When Pd<sub>6</sub>LaSi<sub>4</sub> (P-6m2, hexagonal) is calculated with r²SCAN+SOC, the DOS near E<sub>F</sub> (about ±0.4 eV) is 0.421 states/eV per atom.
When the (100) surface of AlCu<sub>2</sub>TeSe<sub>2</sub> (Cmc2<sub>1</sub>, orthorhombic) (d<sub>slab</sub> = 11.8 Å) is calculated with HISS, the theoretical electronic band gap is 0.0 eV.
When the (110) surface of Y4ScAu5 (P4/mmm) (9.9 Å film) is calculated with r²SCAN+SOC (remark: doubtful), the DOS near E<sub>F</sub> (about ±0.2 eV) is 0.816 states/eV per atom.
When the (11-20) surface of Zn<sub>3</sub>Cd<sub>2</sub>S<sub>3</sub>Se<sub>2</sub> (R3m, rhombohedral) (d<sub>slab</sub> = 8.0 Å) is calculated with hybrid DFT (HSE06), the conduction band minimum below the vacuum level is 3.7 eV.
We ran DFT (r2SCAN) on Se substituting for Sb (site 1 of 3) in Al2AsSb (Cm) (1 in 8) and found that its lattice parameter a is 7.765 Å, its b lattice parameter is 25.23 Å, its c-axis length is 3.862 Å, its doped-site bond distance d<sub>avg</sub>, averaged over the 6 nearest neighbours is 2.776 Å and its ΔV/V (per-atom volumes) is -1.003 %.
When Ga<sub>3</sub>CdZn<sub>2</sub>V (C2/m, monoclinic) is calculated with DFT-PBEsol, the shear sound speed (polycrystalline) is 2.812 km/s and the Debye characteristic temperature from elastic data is 366.4 K.
We ran r²SCAN+D3(BJ) on a freestanding sheet of ZrHfS<sub>3</sub>Se (C2/m, monoclinic) (2-layer) and found that its hole effective mass m<sub>h</sub>* harmonically averaged over directions is 0.251 m0.
We ran BEEF-vdW on B<sub>Ge</sub> (site 1 of 2) in TiZrGe<sub>2</sub>O<sub>8</sub> (Cmm2, orthorhombic) (1 out of 4) (remark: doubtful) and found that its total spin moment per cell is 0.352 μB and its largest single-site spin moment (m<sub>max</sub>) is 0.079 μB.
When Sc2In2Al3N7 (Cm) is calculated with DFT (r2SCAN), the average electron effective mass is 0.88 m0.
When Li<sub>Zn</sub> in Zn<sub>2</sub>CdTe<sub>3</sub> (Cm, monoclinic) (1 out of 10) is calculated with DFT (r2SCAN), the theoretical max. energy gap near E<sub>F</sub> is 1.617 eV and the theoretical HOMO-LUMO energy gap ΔE<sub>HL</sub> is 0.000 eV.
We ran PET-OMat-S (machine-learned potential) on Ta<sub>V</sub> in AlFe<sub>4</sub>VSi<sub>2</sub> (R-3m, rhombohedral) (1 out of 4) and found that its substitution energy is 0.5 eV.
When SnIn<sub>7</sub>Rh<sub>2</sub>Ca<sub>2</sub> (P1, triclinic) (small pair separation) is calculated with optB88-vdW (remark: doubtful: it includes the strain energy of another functional's geometry), the pair interaction energy E<sub>int</sub> (negative values indicate attraction) is 0.235 eV.
We ran r²SCAN+D3(BJ)+SOC on neutral V<sub>As</sub> in Sc<sub>3</sub>As<sub>2</sub>Te (P6<sub>3</sub>/mmc, hexagonal) (48-atom supercell) and found that its DOS near E<sub>F</sub> (about ±0.4 eV) is 0.367 states/eV per atom.
We ran PBEsol+DMFT on ZrTi2SnS8 (P2/m) and found that its largest paramagnetic-state d-shell local moment at long times is 0.000 μB and its largest unscreened (instantaneous) d-shell local moment is 1.422 μB.
We ran DFT-PBEsol on the (0001) surface of Au<sub>2</sub>Co<sub>3</sub>Ta<sub>2</sub> (R-3m, rhombohedral) (d<sub>slab</sub> = 13.3 Å) and found that its magnetic moment is 0.1 μ_B/atom.
When a neutral Cd-on-Sb antisite in CdSnAsSb (I212121) (32-atom cell) is calculated with DFT (r2SCAN), the theoretical HOMO-LUMO energy gap ΔE<sub>HL</sub> is 0.000 eV.
When Sn<sub>7</sub>NbIr<sub>4</sub> (Fd-3m, cubic) (distant dopant pair) is calculated with revTPSS (remark: doubtful), the DOS near E<sub>F</sub> (about ±0.4 eV) is 0.426 states/eV per atom.
When Te<sub>S</sub> (5-fold site) in Na<sub>2</sub>GeS<sub>3</sub> (P2<sub>1</sub>/c, monoclinic) (1 out of 12) is calculated with DFT-PBEsol, the theoretical max. energy gap near E<sub>F</sub> is 2.104 eV and the theoretical HOMO-LUMO energy gap ΔE<sub>HL</sub> is 2.104 eV.
When cadmium carbodiimide (R-3m, rhombohedral) is calculated with hybrid DFT (HSE06), the volume is 13 A^3/atom. When CdCN2 (R-3m) is measured, the volume is 13.10 Å³/atom (diffraction).
We ran DFT-PBEsol on the (100) surface of Al<sub>3</sub>ZnPt<sub>4</sub> (I4/mmm, tetragonal) (d<sub>slab</sub> = 8.0 Å) and found that its WF is 4.8 eV.
We ran DFT (LDA) on a neutral La vacancy (next to 2 As and 4 Se) in La8As3Se5 (R-3m) (32-atom cell) and found that its DOS near E<sub>F</sub> (about ±0.4 eV) is 0.362 states/eV per atom.
When CuAu<sub>5</sub>Ag (Imm2, orthorhombic) is calculated with DFT (r2SCAN), the volume is 17 A^3/atom.
When C<sub>N</sub> (next to 2 Ga and 2 In) in AlGa<sub>2</sub>In<sub>3</sub>N<sub>6</sub> (P2, monoclinic) (1 out of 12) is calculated with DFT-PBEsol (remark: doubtful: it relaxed to a cell whose proportions differ from the given one's by over 8%), the total spin moment per cell is 0.407 μB and the largest single-site spin moment (m<sub>max</sub>) is 0.139 μB.
We ran HISS on the (010) surface of RbAu2PSe4 (I222) (8.0 Å film) and found that its conduction band minimum below the vacuum level is 3.0 eV.